Computed values

## 27R-silicon carbide, biaxially strained by +1.2% in the (0001) plane
EDIP (force field) results
atomic volume: 10.6 Å³ per atom
lab value: unstrained SiC (27-layer polytype, R3m): volume = 10.34 Å³/atom (diffraction)

## orthorhombic Ti₃CoPd₂Ge₃ (Amm2), uniaxial strain ∥ [001]: +1%
DFT-PBE results
atomic volume: 15.2 Å³ per atom